First-principles data

TiNi7 [P-6m2] by MEAM (force field) -> C44 74.77 GPa, polycrystalline Poisson's ratio ν (Hill average) 0.307, speed of sound (longitudinal, polycrystalline) 5.657 km s⁻¹, aggregate shear-wave velocity V_S 2.984 km s⁻¹, Debye temperature from elastic wave velocities 440.6 K
NbSe [P63/mmc] by DFT-r2SCAN -> ρ_calc 8.013 g/cm^3, average distance from each atom to its closest neighbor 2.641 Å, cell parameter a 3.431 Å, lattice parameter c 6.987 Å, ⟨d_NN⟩ (Se site, 6-fold coordination) 2.641 Å
Sc2PtAl4Sn2 [I4/mmm] by DFT (LDA) -> density of states within about 0.2 eV of the Fermi energy 0.413 states/eV per atom
V2Re7 [P-3m1], -0.8% biaxial strain in the (0001) plane by r2SCAN+SOC -> average volume per atom 14 Å3/atom
FePt3Ni2 [P-1], P-1 order by EAM (force field) -> bulk modulus 207 GPa
VNbO4 [I-4m2] by DFT-PBEsol -> density of states within about 0.2 eV of the Fermi energy 0.582 states/eV per atom, spin polarisation near the Fermi level 90.03 %, maximum atom-resolved spin moment 1.646 μB, energy per atom referenced to the P-421m structure 58.30 meV atom⁻¹
YHf2Al4 [I4/mmm], -0.8% biaxial strain in the (001) plane by BEEF-vdW (remark: doubtful: the average over energy may be far from the value at the Fermi level itself, and can even change the other way) -> density of states within about 0.2 eV of the Fermi energy 0.777 states/eV per atom
Sr6ZnIn [Cmmm] by SevenNet-l3i5 (machine-learned potential) -> average volume per atom 45 Å3/atom
Sn4C5 [C2/m] by WC -> density of states within about 0.2 eV of the Fermi energy 0.560 states/eV per atom
Mn5CoPd3Pt [P4mm] by DFT-PBEsol -> net spin moment 2.2 μB per atom
PbCd2Se3 [P2_1/m] by DFT-HSE06 -> calculated energy band gap 0.9 eV
PbMgSn2SeS3 [Cm] by DFT-PBEsol -> formation energy per atom -0.7 eV atom⁻¹
Xe (xenon) [Fm-3m] by HLE17 -> calculated energy band gap 7.9 eV; vs measured: Xe (solid): band gap = 9.28 eV (ionization to conduction band bottom)
orthorhombic tin selenide [Pnma] by r2SCAN+rVV10 -> conduction-band effective mass 0.22 m₀
Fe2Co2Pt5Au3 [Cm] by DFT-r2SCAN -> net spin moment 1.1 μB per atom
Li3LaAg4 [R-3m] by GAM -> density of states within about 0.2 eV of the Fermi energy 0.543 states/eV per atom
CaRuIn [Pnma] by MACE-MPA-0 (machine-learned potential) -> average volume per atom 23 Å3/atom
Au [Im-3m] by GW (G0W0@PBE) -> density of states within about 0.2 eV of the Fermi energy 0.262 states/eV per atom, average Fermi velocity 15.09 10⁵ m/s
OsO3 [P6/mmm] by DFT-PBEsol -> average volume per atom 10 Å3/atom
CdZnSSe [R3m] by DFT-HSE06 -> calculated minimum direct band gap 1.800 eV; vs measured: Cd0.5Zn0.5S0.5Se0.5 (wurtzite, P63mc): band gap = 2.45 eV (film, 300 K, optical transmission)
Li8Se3SO16 [P2] by DFT-HSE06 -> average volume per atom 12 Å3/atom
orthorhombic germanium monosulfide, +1.8% shear strain between [010] and [001] by rev-vdW-DF2 -> conduction-band effective mass 0.26 m₀
Ti2FePt9 [P4/mmm] by DFT-HSE06 (remark: not the ground state) -> net spin moment 0.5 μB per atom
BaSr3S4 [P4/mmm] by DFT-r2SCAN -> average volume per atom 29 Å3/atom